Simulation summary

CoPtSi₂ (Pmm2) by PET-OMat-S (machine-learned potential) => Voigt–Reuss–Hill shear modulus 66.49 GPa, Hill Young's modulus EH 178.7 GPa, polycrystalline Poisson's ratio ν (Hill average) 0.344
Cr₃GaInMn (P4mm) by r2SCAN => DOS within ~0.2 eV of EF 0.741 states/eV per atom
GePb₃SSe₂Te, 2D sheet, +0.75% uniaxial strain along the shortest lattice vector by GLLB-SC => conduction-band effective mass 0.16 m0
Ba₂O₆PbSn (P4/mmm) by PBEsol (remark: without LO-TO splitting) => highest optical phonon frequency at Γ 628 cm-1
B₂CoFe (Pmn2₁), uniaxially strained by -1.5% along [010] by PBEsol => DOS within ~0.2 eV of EF 0.653 states/eV per atom, electron spin polarization in an energy window around EF -72.87 %, highest spin moment of any atom 1.064 Bohr magnetons, strain energy per atom 1.299 meV atom⁻¹, uniaxial tensile stress (negative in compression) -3.643 GPa
NiSi (nickel monosilicide) (Pmmn), uniaxially strained by -4.5% along [001] by r2SCAN => frequency of the lowest Γ-point optical mode (negative values denote imaginary frequencies) 197.5 cm-1
wilkmanite (Ni3Se4) (C2/m), +4.5% biaxial strain in the (010) plane, other dimensions held by LAK => DOS within ~0.2 eV of EF 0.644 states/eV per atom
FePS₃ (iron phosphorus trisulfide) (C2/m) by optB88-vdW => net magnetic moment μ 0.79 μ_B/atom
ordered W₀.₅Mo₀.₅Te₂, 2D sheet by r2SCAN => electron affinity χ 3.84 eV
Li₂Mn₃NiO₈ (R3̄m) by HSE06 (remark: not the ground state) => highest spin moment of any atom 2.696 Bohr magnetons; vs experiment: LiNi0.5Mn1.5O4 (P4332): ordered moment 2.8 μB (for Mn, at 5 K, by neutron diffraction, on a powder)
Sn3GeO8 (Pmmm), -0.5% biaxial strain in the (001) plane by HSE06@PBE => calculated lowest direct bandgap 2.654 eV
SSeSn, 2D sheet, +2.4% uniaxial strain along the shortest lattice vector by optB88-vdW (remark: doubtful) => ionization energy 6.91 eV